Calculated properties

Q: What does GGA-PBE give for tetragonal AsIn₂P (P4̄m2, no. 115)?
A: The K0 is 54 GPa.

Task: estimate the GFN1-xTB (tight binding) result for monoclinic C₆Si₅Sn (C2, no. 5).
Answer: lowest zone-centre optic mode frequency (negative when imaginary) 168.8 cm^-1

Task: estimate the PET-OMAD-S+D3(BJ) (machine-learned potential) result for InGa2AlAs4 (P-4m2) (-3.6% uniaxial strain along [100]).
Answer: E_strain 8.846 meV per atom and uniaxial stress (tension positive) -3.453 GPa

Q: What does GGA-PBE give for orthorhombic La₂NbO₇Y (Ama2, no. 40) (remark: doubtful: it includes the strain energy of another functional's geometry)?
A: The formation enthalpy is -3.26 eV/atom.

Task: estimate the rigid-ion Morse (force field) result for monoclinic O₆Si₂Sn (C2, no. 5) (-0.75% biaxial strain in the (001) plane).
Answer: volume per atom 14.6 Å3/atom

Task: estimate the WC result for hexagonal TeZn (P6₃mc, no. 186) (at 6 GPa).
Answer: volume per atom 25.6 Å3/atom
In the lab, TeZn (P63mc) at ambient pressure shows a volume of 27.59 Å³/atom (diffraction).

Q: What does GGA-PBE give for monoclinic Cd₂HgSe₄Zn (Cm, no. 8) (+2% biaxial strain in the (001) plane)?
A: The E_strain is 4.148 meV per atom and the avg. in-plane stress (+ = tension) is 1.156 GPa.

Q: What does GGA-PBEsol give for orthorhombic AlAsGaP (Pmc2₁, no. 26) (+1.2% shear strain between [001] and [010])?
A: The directional harmonic mean hole mass ⟨1/mh*⟩⁻¹ is 0.268 m0, the E_strain is 0.342 meV per atom and the shearing stress (τ) is 0.425 GPa.